DFT-PBE gives the zinc-blende CdS (110) surface (8.3 Å thick film) an EA of 4.37 eV. In experiments on CdS (P63mc), the electron affinity is 4.5 eV. MACE-MPA-0 (machine-learned potential) gives a neutral V_Zr center in Zr₃N₄ (I4̄3d) (in the nitrogen-rich limit, using a cell of 28 atoms) a formation energy of 4.42 eV. DFT-PBEsol gives cotunnite (PbCl2) (Pnma) a unit-cell parameter a of 7.539 Å, a unit-cell parameter b of 4.485 Å, a cell parameter along the c axis of 9.066 Å, a volumetric mass density of 6.025 g/cc, a mean NN distance of 2.849 Å and a minimum distance between any two atoms of 2.831 Å. Measurements on PbCl2 (Pnma) find a = 7.605 Å (compiled crystal data, on the paper's own axes) and a density of 5.85 g/cm³ (specific gravity). DFT-PBE gives a neutral Zr_Hf center in a sheet of Hf₂ZrS₄Te₂ (periodic cell with 36 atoms) a theoretical maximum gap around the Fermi energy of 0.554 eV and a theoretical ε(lowest unoccupied) − ε(highest occupied) of 0.554 eV. DFT-PBE gives the CdIn₂Se₄ (101) surface (I4̄2m) (5.2 Å thick film) (remark: doubtful: it includes the strain energy of another functional's geometry) a specific surface energy of 0.36 J/m2. WC gives MgZnO2 (R-3m) (under -3% of biaxial strain in the (0001) plane ({111} on the underlying cubic axes)) a theoretical maximum gap around the Fermi energy of 2.763 eV and a theoretical ε(lowest unoccupied) − ε(highest occupied) of 2.763 eV. Measurements on Mg0.5Zn0.5O (alloy) find a band gap of 4.5 eV (film, metastable solid solution). HSEsol gives AgCuI2 (P21/m) a theoretical minimum direct energy gap of 2.221 eV. DFT (LDA) gives a neutral V_O center in L-SbOF (vs. pure elements, 24 atoms/cell) (remark: doubtful: it includes the strain energy of another functional's geometry) a formation energy of 4.43 eV.